Co2Ga2Ge(10-10) slab (space group P-3m1), 3.4 Å slab by DFT-PBEsol → calculated band gap 0.00 eV
MgPb3S4 (space group C2/m) by DFT-PBEsol → lattice constant a 6.973 Å, lattice constant b 4.033 Å, lattice constant c 26.95 Å
TiPd7Cu4 (space group P-3m1) by EAM (force field) → lowest optical phonon at the zone centre (negative if imaginary) 46.28 cm⁻¹
AgCuAl2S4(100) slab (space group I-42m), 5.3 Å slab by r2SCAN+D3(BJ)-ATM → ionization potential 6.02 eV
Ti5NbAl2C4 (space group P3m1), neutral vacancy on the carbon sublattice (site 4 of 4), 48-atom supercell by HSEsol → density of states within about 0.4 eV of the Fermi level 0.272 states/eV per atom
Ba2MgAg3Sn4 (space group P-4m2), neutral antisite magnesium on the silver sublattice (5-fold site), 30-atom cell, μ_i = μ_i(pure element) by SG4 (remark: doubtful: it includes the strain energy of another functional's geometry) → formation energy -0.09 eV
BaTiO3(001) slab (space group P21/m), 18.9 Å slab by DFT (r2SCAN) → ionization potential 5.37 eV
Mn5Fe2Ni3 (space group P4/mmm) by DFT (r2SCAN) (remark: doubtful: it relaxed to a cell whose proportions differ from the given one's by over 8%) → formation energy -0.13 eV/atom
La2Ti2O7 (space group C2/m) by MACE-MPA-0 (machine-learned potential) → volume 16.9 Å³/atom [observed: La2Ti2O7 (P21): volume = 12.65 Å³/atom (diffraction)]
MnCuPt8Pd6 (space group Cmmm) by PET-OMat-S (machine-learned potential) → transverse speed of sound in a polycrystal 1.899 km/s, elastic Debye temperature 257.8 K
rock-salt TiO by LAK → volume 10.0 Å³/atom [observed: volume = 9.89 Å³/atom (diffraction)]
ordered CoGa0.8Al0.2(110) slab (space group P4/mmm), 8.0 Å slab by hybrid DFT (HSE06) → work function 4.77 eV